According to HSE06, scandium replacing aluminum (Sc_{Al}) (site 2 of 3) in monoclinic ordered Ga0.25Al0.75N (#6) (with 16.7% scandium) has a calculated largest spacing between adjacent energy levels near the Fermi level of 4.747 eV and a calculated energy gap between occupied and unoccupied states of 4.747 eV. In experiments on Ga0.25Al0.75N (alloy, wurtzite, P63mc), the band gap is 5.25 eV (film, 300 K, deep-UV photoluminescence).
At the PW91 level, monoclinic HfO2 shows a calculated largest spacing between adjacent energy levels near the Fermi level of 3.952 eV and a calculated energy gap between occupied and unoccupied states of 3.952 eV. As measured, it has a band gap of 5.8 eV (monoclinic).
At the HSE06 level, a neutral Ni vacancy in MgNiO2 (R-3m) (28-atom cell) shows a calculated largest spacing between adjacent energy levels near the Fermi level of 3.902 eV, a calculated energy gap between occupied and unoccupied states of 0.000 eV, a total magnetic moment per cell of 10 Bohr magnetons and a largest atomic spin magnetic moment of 1.592 Bohr magnetons.
According to HSE06@PBE, rhombohedral RbO3Cl (#160) has a calculated largest spacing between adjacent energy levels near the Fermi level of 7.054 eV and a calculated energy gap between occupied and unoccupied states of 7.054 eV.
According to HSE06@PBE, rhombohedral ordered GeS0.5Te0.5 (#160) has a calculated largest spacing between adjacent energy levels near the Fermi level of 0.875 eV and a calculated energy gap between occupied and unoccupied states of 0.875 eV.
According to HSE06, gallium replacing tin (Ga_{Sn}) in tetragonal ordered Sn0.5Ge0.5Se2 (#82) (+1.5% (001) epitaxial strain, dopant fraction 1/5) has a calculated largest spacing between adjacent energy levels near the Fermi level of 2.020 eV, a calculated energy gap between occupied and unoccupied states of 0.176 eV, a total magnetic moment per cell of 1 Bohr magnetons and a largest atomic spin magnetic moment of 0.069 Bohr magnetons.
At the PBE0+D3(BJ) level, erbium replacing titanium (Er_{Ti}) in orthorhombic TiO2 (#74) (+3% (100) epitaxial strain, dopant fraction 1/10) (remark: doubtful) shows a calculated largest spacing between adjacent energy levels near the Fermi level of 2.747 eV. Experiment gives undoped TiO2 (phase not stated) a band gap of 3.2 eV (bulk).
At the HSE06@PBE level, tetragonal AlInAg2Se4 (#82) shows a calculated largest spacing between adjacent energy levels near the Fermi level of 1.460 eV and a calculated energy gap between occupied and unoccupied states of 1.460 eV.
According to GGA-PBE, a neutral O vacancy (next to 1 Si and 2 Sn) in Sn2SiGeO8 (Immm) (24-atom cell) has a calculated largest spacing between adjacent energy levels near the Fermi level of 0.935 eV and a calculated energy gap between occupied and unoccupied states of 0.935 eV.
According to PBE0@PBE, orthorhombic AlGa2PAs2 (#44) has a calculated largest spacing between adjacent energy levels near the Fermi level of 2.652 eV and a calculated energy gap between occupied and unoccupied states of 2.652 eV.
At the HSE06@PBE level, a neutral selenium vacancy (V_{Se}) (site 1 of 2) in monoclinic Bi3SbSe2Te4 (#8) (cell size N_atoms = 30) shows a calculated largest spacing between adjacent energy levels near the Fermi level of 0.437 eV and a calculated energy gap between occupied and unoccupied states of 0.437 eV.
At the HSE06@PBE level, neutral sulfur on the selenium site (S_{Se}) in tetragonal ordered CdS0.5Se0.5 (#115) (biaxially strained by +1.5% in the (001) plane, cell of 32 atoms) shows a calculated largest spacing between adjacent energy levels near the Fermi level of 1.605 eV and a calculated energy gap between occupied and unoccupied states of 1.605 eV.
According to HSE06@PBE, monoclinic ZrHfN2O (#8) has a calculated largest spacing between adjacent energy levels near the Fermi level of 3.062 eV and a calculated energy gap between occupied and unoccupied states of 3.062 eV.
According to HSEsol, a neutral tin vacancy (V_{Sn}) in a sheet of Sn2GeSe6 (cell size N_atoms = 27) has a calculated largest spacing between adjacent energy levels near the Fermi level of 1.107 eV and a calculated energy gap between occupied and unoccupied states of 1.107 eV.
At the GGA-PBEsol level, carbon replacing nitrogen (C_{N}) (site 6 of 8) in monoclinic ordered Ge1.5Si1.5N4 (#6) (sublattice concentration 1/16) shows a calculated largest spacing between adjacent energy levels near the Fermi level of 2.173 eV and a calculated energy gap between occupied and unoccupied states of 0.390 eV.
According to GGA-PBEsol, a neutral zinc vacancy (V_{Zn}) (next to 3 S and 1 Se) in trigonal ordered ZnS0.5Se0.5 (#156) (cell size N_atoms = 36) has a calculated largest spacing between adjacent energy levels near the Fermi level of 1.653 eV and a calculated energy gap between occupied and unoccupied states of 0.000 eV.
According to HSE06, trigonal ordered MoSe1.5Te0.5 (#156) has a calculated largest spacing between adjacent energy levels near the Fermi level of 1.118 eV and a calculated energy gap between occupied and unoccupied states of 1.118 eV. In the lab, MoSe1.5Te0.5 (alloy, P63/mmc) shows an optical gap of 1.42 eV (1 layer, photoluminescence peak).
At the GGA-PBE level, monoclinic Cd2Mg2SeTe3 (#5) shows a calculated largest spacing between adjacent energy levels near the Fermi level of 1.539 eV and a calculated energy gap between occupied and unoccupied states of 1.539 eV.
At the GGA-PBE level, trigonal AlGa2In3N6 (#156) shows a calculated largest spacing between adjacent energy levels near the Fermi level of 0.332 eV and a calculated energy gap between occupied and unoccupied states of 0.332 eV.
At the LDA level, orthorhombic Ta2O5 (#65) shows a calculated largest spacing between adjacent energy levels near the Fermi level of 2.071 eV and a calculated energy gap between occupied and unoccupied states of 2.071 eV. Experimentally, Ta2O5 (phase not stated) has a band gap of 4.2 eV (300 K).
According to mBJ, Sn4S7Te (R3m) has a calculated largest spacing between adjacent energy levels near the Fermi level of 0.902 eV and a calculated energy gap between occupied and unoccupied states of 0.902 eV.
At the r²SCAN level, Sb substituting for Se in RbAu3Se2 (P-3m1) (16.7% Sb) shows a calculated largest spacing between adjacent energy levels near the Fermi level of 1.062 eV and a calculated energy gap between occupied and unoccupied states of 0.000 eV.
At the HSEsol level, In substituting for Ge (next to 2 S and 1 Se) in a sheet of Ge2SSe (1 in 16) shows a calculated largest spacing between adjacent energy levels near the Fermi level of 0.687 eV, a calculated energy gap between occupied and unoccupied states of 0.154 eV, a total magnetic moment per cell of 1 Bohr magnetons and a largest atomic spin magnetic moment of 0.260 Bohr magnetons.
According to GGA-PBEsol, zincblende GaP has a calculated largest spacing between adjacent energy levels near the Fermi level of 1.499 eV and a calculated energy gap between occupied and unoccupied states of 1.499 eV. Measurements on it find a band gap of 2.35 eV (zincblende, 0 K).